Calculated properties

crystal  space group  system  theory  electron work function [eV]  lab value
LaBiSe  P4/nmm  (110) surface  r2SCAN meta-GGA  3.54  -
Ir1 Ti1 Zr1 (102)  Pnma, #62  -  r2SCAN meta-GGA  3.21  -
Ag1 Pd3 (114)  I4/mmm, #139  -  r2SCAN meta-GGA  5.04  -
TlAc4Te3  I4/mmm  (100) surface  r²SCAN+rVV10  2.92  -
Pd4SiAs  Pnma  (102) surface  r2SCAN meta-GGA  4.66  -
Al1 Fe3 Si2 (103)  P4/mmm, #123  no spin  r2SCAN meta-GGA  4.84  -
ZrTiCo4  F-43m  (100) surface  r2SCAN meta-GGA  4.15  -
Ir1 S2 (0001)  P-3m1, #164  -  r2SCAN meta-GGA  5.76  -
As1 Fe1 Ta1 (013)  Pnma, #62  -  r2SCAN meta-GGA  4.20  -
hexagonal close-packed Mg (10-10)  -  -  r2SCAN meta-GGA  3.68  Mg (P63/mmc): work function 3.66 eV
Rh2 Sn7 Sr3 (110)  Cmmm, #65  -  r2SCAN meta-GGA  3.93  -
SnTe5  P2/m  (001) surface  r2SCAN meta-GGA  4.74  -
Cu6 Sc1 Si2 (103)  P4/mmm, #123  -  r2SCAN meta-GGA  4.38  -
Ba (321)  Im-3m, #229  -  r²SCAN+rVV10  2.39  Ba (Im-3m): work function 2.52 eV (thermionic)
Cu6 In6 Y1 (100)  Immm, #71  -  r2SCAN meta-GGA  4.24  -
HfGe2  Cmcm  (131) surface  r2SCAN meta-GGA  4.39  -
Al2 Co3 Fe1 (10-12)  P-3m1, #164  -  r2SCAN meta-GGA  4.80  -
Nb1 Rh3 Ta2 (102)  Pmma, #51  -  r2SCAN meta-GGA  4.54  -
Mg2 Zn11 (111)  Pm-3, #200  -  r2SCAN meta-GGA  4.35  -
Ge1 Ti2 (11-20)  P63/mmc, #194  -  r2SCAN meta-GGA  4.19  -
C4 Hf5 N1 (010)  Immm, #71  -  r2SCAN meta-GGA  3.41  -
Mg1 N2 Nb1 (10-10)  P63/mmc, #194  -  r2SCAN meta-GGA  3.59  -
full-Heusler Co2FeAl (331)  -  -  r2SCAN meta-GGA  4.49  -
Ge1 Pt1 Y2 (100)  P21/m, #11  -  r2SCAN meta-GGA  3.04  -
Ga1 Nd1 Ni1 (101)  Pnma, #62  no spin  r2SCAN meta-GGA  2.64  -
BaPd2SnSb  P21/m  (111) surface  r2SCAN meta-GGA  3.74  -
Cu1 O2 Ti4 (10-13)  P-3m1, #164  -  r2SCAN meta-GGA  3.41  -
In2 La3 (011)  Immm, #71  -  r2SCAN meta-GGA  3.01  -
Lu2Rh3Ge  R-3m  (01-12) surface  r2SCAN meta-GGA  3.87  -
B2 C6 Ca1 (0001)  P6/mmm, #191  -  r2SCAN meta-GGA  2.51  -
Be1 Co5 Fe2 (041)  Pbam, #55  -  r2SCAN meta-GGA  4.94  -
Y2OsC2  Pnma  (101) surface  r2SCAN meta-GGA  3.27  -